Simulation summary

| crystal | space group | case | method | remark | result | experiment |
|---|---|---|---|---|---|---|
| CaBaLi2P2 | P-3m1 | Sr_Ba, site fraction 1/4 | HSE06 hybrid DFT | - | calculated widest gap near the Fermi level 1.433 eV; calculated gap between filled and empty levels 1.433 eV | - |
| Mo2WSe2Te4 | P-6m2 | Sb_W, site fraction 1/4 | DD-r²SCANH | doubtful: the k-mesh, or the interpolation on it, may be too coarse | calculated widest gap near the Fermi level 0.225 eV; net spin moment of the cell 0.500 μB; largest spin moment on one atom 0.102 μB | - |
| ZnCd5S3Se3 | Pm | neutral Cd_i, supercell of 24 atoms | HSE06 hybrid DFT | - | calculated widest gap near the Fermi level 0.665 eV; calculated gap between filled and empty levels 0.188 eV | - |
| AgGaSe2 | P-4m2 | neutral Ag-on-Se antisite, 32-atom cell | HSE06 hybrid DFT | - | calculated widest gap near the Fermi level 0.443 eV; calculated gap between filled and empty levels 0.000 eV | undoped AgGaSe2 (I-42d): band gap = 1.8 eV |
| AlInN2 | Cm | O_N (site 2 of 6), site fraction 1/16 | HSE06 hybrid DFT | - | calculated widest gap near the Fermi level 1.815 eV; calculated gap between filled and empty levels 0.000 eV | Al0.5In0.5N (alloy, wurtzite, P63mc): optical gap = 2.56 eV (film, sputtered on sapphire, degenerate n-type 10^20-10^21 cm-3, Burstein-Moss shifted) |
| Cu4Ga3AlO8 | P2/m | - | DD-r²SCANH | - | calculated widest gap near the Fermi level 3.203 eV; calculated gap between filled and empty levels 3.203 eV | - |
| chalcopyrite silver indium ditelluride | - | - | SCAN | - | calculated widest gap near the Fermi level 0.320 eV; calculated gap between filled and empty levels 0.320 eV | band gap = 0.96 eV |
| ZrCa6Se8 | Fm-3m | neutral Zr_Ca, supercell of 30 atoms | DFT-LDA | - | calculated widest gap near the Fermi level 1.152 eV; calculated gap between filled and empty levels 0.000 eV | - |
| InScN2 | Pmmm | - | r2SCAN meta-GGA | - | calculated widest gap near the Fermi level 1.601 eV; calculated gap between filled and empty levels 1.601 eV | - |
| B6P5As | Cm | - | rev-vdW-DF2 | - | calculated widest gap near the Fermi level 1.174 eV; calculated gap between filled and empty levels 1.174 eV | - |
| ZnGePAs | I212121 | Si substituting for P, 1 in 8 | HSE06 hybrid DFT | - | calculated widest gap near the Fermi level 1.265 eV; calculated gap between filled and empty levels 0.000 eV | - |
| Cd5MgS4Te2 | Cm | neutral V_S (site 2 of 4), supercell of 36 atoms | HSE06 hybrid DFT | - | calculated widest gap near the Fermi level 2.101 eV; calculated gap between filled and empty levels 2.101 eV | - |
| IrGeSe | P-1 | P_Se, site fraction 1/12 | r2SCAN meta-GGA | - | calculated widest gap near the Fermi level 0.913 eV; calculated gap between filled and empty levels 0.000 eV | - |
| Ga8P3As5 | R3m | - | r2SCAN meta-GGA | - | calculated widest gap near the Fermi level 1.319 eV; calculated gap between filled and empty levels 1.319 eV | - |
| magnesium metasilicate post-perovskite | - | Ru_Mg, site fraction 1/12 | r2SCAN meta-GGA | - | calculated widest gap near the Fermi level 2.444 eV; calculated gap between filled and empty levels 2.444 eV | undoped MgSiO3 (enstatite, Pbca): band gap = 8.8 eV (300 K, normal-incidence specular reflectance) |
| Zn4HgMgTe6 | P3m1 | Be_Mg, site fraction 1/4 | HSE06 hybrid DFT | - | calculated widest gap near the Fermi level 1.415 eV; calculated gap between filled and empty levels 1.415 eV | - |
| Al4Ga2P3As3 | Cm | Si_P (site 3 of 3), site fraction 1/6 | HSE06 hybrid DFT | - | calculated widest gap near the Fermi level 1.576 eV; calculated gap between filled and empty levels 0.000 eV | - |
| cubic potassium metatantalate | - | As_Ta, dopant: As, 25% | GGA-PBEsol | - | calculated widest gap near the Fermi level 1.639 eV; calculated gap between filled and empty levels 1.639 eV | KTaO3 (Pm-3m): band gap = 3.5 eV (n-type) |
| Bi2O3 | Pbcn | - | HSE06 hybrid DFT | - | calculated widest gap near the Fermi level 2.988 eV; calculated gap between filled and empty levels 2.988 eV | Bi2O3 (cubic): band gap = 2.9 eV (300 K, approximate) |
| In2Ga3Al3P8 | Pm | - | M11 | - | calculated widest gap near the Fermi level 6.234 eV; calculated gap between filled and empty levels 6.234 eV | - |
| GaY3S6 | Cmc21 | Pb_Ga, site fraction 1/4 | DD-r²SCANH | - | calculated widest gap near the Fermi level 1.353 eV; calculated gap between filled and empty levels 1.181 eV; net spin moment of the cell 1 μB; largest spin moment on one atom 0.280 μB | undoped GaY3S6 (Cmc21): band gap = 2.88 eV (powder, optical absorption edge) |
| Hf2NaN3 | P-3m1 | - | HSE12s+SOC | - | calculated widest gap near the Fermi level 3.038 eV; calculated gap between filled and empty levels 3.038 eV | - |
| AlAgSTe | I212121 | Se_Te, site fraction 1/8 | DD-r²SCANH | - | calculated widest gap near the Fermi level 2.219 eV; calculated gap between filled and empty levels 2.219 eV | - |
| CaH2F4 | Fddd | neutral V_F, supercell of 28 atoms | DD-PBE0 | - | calculated widest gap near the Fermi level 7.778 eV; calculated gap between filled and empty levels 7.778 eV; net spin moment of the cell 1 μB; largest spin moment on one atom 0.351 μB | - |